{"compound": "monoclinic La2ScInO6", "space_group": "P2_1/c, No. 14", "system": "under an applied pressure of 3 GPa", "method": "HSE06", "lattice constant a [Å]": 8.121, "unit cell dimension b [Å]": 5.656, "unit-cell edge length c [Å]": 5.829, "D_calc [g/cm³]": 6.618, "average nearest-neighbour interatomic distance [Å]": 2.158, "shortest La–neighbor distance in the first coordination shell [Å]": 2.364}
{"compound": "Sb2O3", "space_group": "Pccn", "system": "-2.25% uniaxial strain along [001]", "expt.": "Sb2O3 (beta, orthorhombic valentinite, Pccn): a = 4.912, b = 12.47, c = 5.415 Å (300 K, powder neutron diffraction, on the paper's own axes); unstrained Sb2O3 (valentinite, Pccn): density = 5.76 g/cm³", "method": "PBEsol", "lattice constant a [Å]": 4.951, "unit-cell edge length c [Å]": 5.261, "D_calc [g/cm³]": 6.068, "average nearest-neighbour interatomic distance [Å]": 2.020, "shortest Sb–neighbor distance in the first coordination shell [Å]": 2.008, "maximum first-shell Sb–neighbour separation r_max [Å]": 2.070}
{"compound": "RuIrNi2Al4", "space_group": "Pmm2", "system": "+0.75% biaxial strain in the (001) plane", "method": "r²SCAN", "lattice constant a [Å]": 3.005, "unit cell dimension b [Å]": 4.143, "unit-cell edge length c [Å]": 8.176, "D_calc [g/cm³]": 8.460, "average nearest-neighbour interatomic distance [Å]": 2.503, "shortest Ir–neighbor distance in the first coordination shell [Å]": 2.535}
{"compound": "monoclinic MgCdSn4O6", "space_group": "Pm, No. 6", "method": "r2SCAN+D3(BJ)", "lattice constant a [Å]": 5.669, "unit cell dimension b [Å]": 3.966, "unit-cell edge length c [Å]": 9.249, "D_calc [g/cm³]": 5.651, "average nearest-neighbour interatomic distance [Å]": 2.088, "conventional unit-cell parameter β [degrees]": 91.10}
{"compound": "monoclinic C10H8I2N2Pt", "space_group": "C2/c, No. 15", "system": "under an applied pressure of 2 GPa", "method": "HSE06+D3", "lattice constant a [Å]": 16.79, "unit cell dimension b [Å]": 9.582, "unit-cell edge length c [Å]": 7.131, "D_calc [g/cm³]": 3.730, "average nearest-neighbour interatomic distance [Å]": 1.298, "shortest C–neighbor distance in the first coordination shell [Å]": 1.080}
{"compound": "L12 FePt3", "space_group": "Pm-3m, No. 221", "system": "under an applied pressure of 2.5 GPa", "expt.": "FePt3 (L1_2 cubic, Pm-3m) at ambient pressure: a = 3.86 Å; FePt3 (isoferroplatinum, Pm-3m) at ambient pressure: density = 18.42 g/cm³ (calculated from X-ray cell)", "method": "r²SCAN", "remark": "not the ground state", "lattice constant a [Å]": 3.878, "D_calc [g/cm³]": 18.26, "average nearest-neighbour interatomic distance [Å]": 2.742, "shortest Pt–neighbor distance in the first coordination shell [Å]": 2.742, "maximum first-shell Pt–neighbour separation r_max [Å]": 2.742, "dilatation ΔV/V [%]": -1.004}
{"compound": "tetragonal Fe2Al3", "space_group": "I4/mmm, No. 139", "method": "r²SCAN", "lattice constant a [Å]": 2.917, "unit-cell edge length c [Å]": 14.21, "D_calc [g/cm³]": 5.292, "average nearest-neighbour interatomic distance [Å]": 2.428}
{"compound": "rhombohedral SnSb2Te4", "space_group": "R-3m, No. 166", "system": "under an applied pressure of 6 GPa", "expt.": "SnSb2Te4 (trigonal, R-3m) at ambient pressure: a = 4.296, c = 41.546 Å (XRD), density = 6.493 g/cm³ (calculated from lattice parameters)", "method": "r2SCAN+rVV10", "lattice constant a [Å]": 4.206, "unit-cell edge length c [Å]": 39.81, "D_calc [g/cm³]": 7.129, "average nearest-neighbour interatomic distance [Å]": 2.990, "shortest Sn–neighbor distance in the first coordination shell [Å]": 3.040, "maximum first-shell Sn–neighbour separation r_max [Å]": 3.040}
{"compound": "PbZn4Te5", "space_group": "I-4m2", "method": "r²SCAN", "lattice constant a [Å]": 4.392, "unit-cell edge length c [Å]": 32.90, "D_calc [g/cm³]": 5.792, "average nearest-neighbour interatomic distance [Å]": 2.705}
{"compound": "Ag4In4Se5S3", "space_group": "P1", "system": "+2% biaxial strain in the (001) plane", "method": "HSE06", "lattice constant a [Å]": 7.068, "unit cell dimension b [Å]": 7.426, "unit-cell edge length c [Å]": 8.362, "D_calc [g/cm³]": 5.228, "average nearest-neighbour interatomic distance [Å]": 2.550, "shortest S–neighbor distance in the first coordination shell [Å]": 2.484}
{"compound": "C18H8N4O2", "space_group": "C2/m", "system": "at 1.5 GPa", "expt.": "C18H8N4O2 (C2/m): a = 10.591, b = 16.035, c = 3.802 Å (296 K, X-ray diffraction, on the paper's own axes)", "method": "HSE06+D3", "lattice constant a [Å]": 10.16, "unit cell dimension b [Å]": 15.75, "unit-cell edge length c [Å]": 3.659, "D_calc [g/cm³]": 1.775, "average nearest-neighbour interatomic distance [Å]": 1.198, "shortest C–neighbor distance in the first coordination shell [Å]": 1.082}
{"compound": "Sc2TaNbO8", "space_group": "Pnc2", "system": "at 8 GPa", "method": "r²SCAN", "lattice constant a [Å]": 4.977, "unit cell dimension b [Å]": 4.472, "unit-cell edge length c [Å]": 12.06, "D_calc [g/cm³]": 6.084, "average nearest-neighbour interatomic distance [Å]": 1.952, "shortest O–neighbor distance in the first coordination shell [Å]": 1.883}
{"compound": "orthorhombic SrAu2SiS4", "space_group": "I222, No. 23", "method": "HSE06", "lattice constant a [Å]": 6.251, "unit cell dimension b [Å]": 7.470, "unit-cell edge length c [Å]": 8.358, "D_calc [g/cm³]": 5.428, "average nearest-neighbour interatomic distance [Å]": 2.300}
{"compound": "monoclinic Co2Pt2Ni3", "space_group": "C2/m, No. 12", "system": "ε_[010] = +0.8%, uniaxial", "method": "PBEsol", "lattice constant a [Å]": 8.079, "unit cell dimension b [Å]": 3.622, "unit-cell edge length c [Å]": 5.756, "D_calc [g/cm³]": 13.64, "average nearest-neighbour interatomic distance [Å]": 2.526, "shortest Ni–neighbor distance in the first coordination shell [Å]": 2.530}
{"compound": "hexagonal SiHBr3", "space_group": "P6_3, No. 173", "system": "under an applied pressure of 8 GPa", "method": "HSE06+D3", "lattice constant a [Å]": 6.621, "unit-cell edge length c [Å]": 5.471, "D_calc [g/cm³]": 4.298, "average nearest-neighbour interatomic distance [Å]": 1.882, "shortest Si–neighbor distance in the first coordination shell [Å]": 1.450, "maximum first-shell Si–neighbour separation r_max [Å]": 1.450}
{"compound": "monoclinic La2YScO6", "space_group": "P2_1/c, No. 14", "system": "+0.8% (001) biaxial strain", "method": "HSE06", "lattice constant a [Å]": 5.803, "unit cell dimension b [Å]": 5.991, "unit-cell edge length c [Å]": 10.07, "D_calc [g/cm³]": 5.881, "average nearest-neighbour interatomic distance [Å]": 2.190, "shortest Y–neighbor distance in the first coordination shell [Å]": 2.242}